Crystal & Symmetry & Case & Functional & Computed band gap [eV] & experiment \\
\hline
HgAuNi6 & #187 & - & GGA-PBEsol & 0.0 & - \\
SrLaGaO4 & I4mm & -1% biaxial strain in the (100) plane & HSE06@PBE & 5.2 & - \\
CdCaO2 & #123 & biaxially strained by +1.2% in the (001) plane & LDA & 0.3 & unstrained Cd0.5Ca0.5O (alloy, Fm-3m): optical gap = 2.83 eV \\
GaSe & - & sheet, +0.8% biaxial strain in its plane & PBE0@PBE & 3.5 & - \\